Computed values

1. InSnVBr6 (#149), Tl replacing In, 1 of 6 replaced: HSE calculated largest gap near E_F 2.190 eV, total spin moment per cell 12 Bohr magnetons, maximum local spin moment 2.566 Bohr magnetons
2. Cd3Hg2Zn3S8 (#156): HSE calculated largest gap near E_F 1.652 eV, calculated highest occupied to lowest unoccupied eigenvalue gap 1.652 eV
3. TeAsCl, neutral As on the Te site in a sheet, 36-atom supercell: GGA-PBEsol calculated largest gap near E_F 1.555 eV, calculated highest occupied to lowest unoccupied eigenvalue gap 0.000 eV
4. Pb4SSe2Te (P-1), neutral Te-on-S antisite, 32-atom cell: GGA-PBEsol calculated largest gap near E_F 0.275 eV, calculated highest occupied to lowest unoccupied eigenvalue gap 0.275 eV
5. In6P5As (#25), neutral P vacancy (site 1 of 3), 24-atom supercell: HSE calculated largest gap near E_F 0.371 eV, calculated highest occupied to lowest unoccupied eigenvalue gap 0.000 eV
6. SiTe2, Sn substituting for Si in a sheet, 1 in 8: r²SCAN calculated largest gap near E_F 1.538 eV, calculated highest occupied to lowest unoccupied eigenvalue gap 1.538 eV
7. TiSe2O6 (#146), vanadium replacing Ti, 1 of 4 replaced: rVV10 (remark: doubtful: the run may have ended in a false, metastable or unconverged electronic or spin state) calculated largest gap near E_F 1.297 eV, calculated highest occupied to lowest unoccupied eigenvalue gap 0.000 eV
8. MgZn3SSe3 (#8), neutral Mg on the Zn site (site 1 of 3), 32-atom supercell: r²SCAN calculated largest gap near E_F 2.401 eV, calculated highest occupied to lowest unoccupied eigenvalue gap 2.401 eV
9. Cd8Se7Te (#6): HISS calculated largest gap near E_F 1.821 eV, calculated highest occupied to lowest unoccupied eigenvalue gap 1.821 eV
10. Na2H4AlO4Cl (P4/nmm): GW (G0W0@r2SCAN) calculated largest gap near E_F 7.761 eV, calculated highest occupied to lowest unoccupied eigenvalue gap 7.761 eV
11. AgNCO (#11), Ru replacing Ag, 1 of 8 replaced: HSE calculated largest gap near E_F 2.264 eV, calculated highest occupied to lowest unoccupied eigenvalue gap 2.264 eV, total spin moment per cell 3 Bohr magnetons, maximum local spin moment 2.119 Bohr magnetons
12. Rb3PdF5 (#127), Br replacing F (next to 4 Rb), 1 of 20 replaced: SCAN0 calculated largest gap near E_F 5.420 eV, calculated highest occupied to lowest unoccupied eigenvalue gap 5.420 eV
13. BaSe2Mo2O11 (Cmc21), neutral O vacancy (site 2 of 6), 32-atom cell: HSE06@PBE calculated largest gap near E_F 3.029 eV, calculated highest occupied to lowest unoccupied eigenvalue gap 1.155 eV
14. Cd3ZnS4 (#156), neutral S vacancy (site 2 of 8), 48-atom supercell: DD-RSH-CAM calculated largest gap near E_F 2.900 eV, calculated highest occupied to lowest unoccupied eigenvalue gap 2.900 eV
15. Mg2HgZn2Te5 (#44), neutral Te vacancy (next to 2 Hg and 2 Zn), 30-atom supercell: HSE calculated largest gap near E_F 2.238 eV, calculated highest occupied to lowest unoccupied eigenvalue gap 2.238 eV
16. Hg2NiTeO6 (#148): HSE (remark: not the ground state) calculated largest gap near E_F 1.786 eV, calculated highest occupied to lowest unoccupied eigenvalue gap 1.786 eV, maximum local spin moment 1.756 Bohr magnetons
17. ZrGeSSe3 (#36), Y replacing Zr, 1 of 6 replaced: TM calculated largest gap near E_F 0.551 eV, calculated highest occupied to lowest unoccupied eigenvalue gap 0.000 eV
18. YScN2 (#164), P replacing N (next to 6 Y), 1 of 24 replaced: r2SCANh calculated largest gap near E_F 0.650 eV, calculated highest occupied to lowest unoccupied eigenvalue gap 0.650 eV
19. Rb2MgCdF6 (#225), neutral F interstitial, 30-atom supercell: DD-RSH-CAM (remark: doubtful) calculated largest gap near E_F 8.205 eV
20. Mg3CdZn3O7 (#8), neutral O interstitial, 28-atom supercell: HISS calculated largest gap near E_F 3.910 eV, calculated highest occupied to lowest unoccupied eigenvalue gap 3.910 eV
21. rhombohedral perovskite lanthanum aluminum oxide: revPBE0+SOC calculated largest gap near E_F 6.276 eV, calculated highest occupied to lowest unoccupied eigenvalue gap 6.276 eV; vs experimental value: band gap = 5.6 eV (single crystal, optical measurement)
22. UCd2O5 (#15), N replacing O (site 2 of 3), 1 of 20 replaced: GGA-PBEsol calculated largest gap near E_F 1.308 eV, calculated highest occupied to lowest unoccupied eigenvalue gap 0.326 eV
23. Sr2SnO4 (P42/ncm), Ce substituting for Sr, 1 in 8: GGA-PBEsol calculated largest gap near E_F 2.400 eV, calculated highest occupied to lowest unoccupied eigenvalue gap 0.000 eV; vs experimental value: undoped Sr2SnO4 (Cmce): optical gap = 4.6 eV (roughly, at an unstated temperature, by optical absorption)
24. H6AlO4I (C2/c), Si substituting for Al, 1 in 4: TASK calculated largest gap near E_F 6.229 eV, calculated highest occupied to lowest unoccupied eigenvalue gap 0.000 eV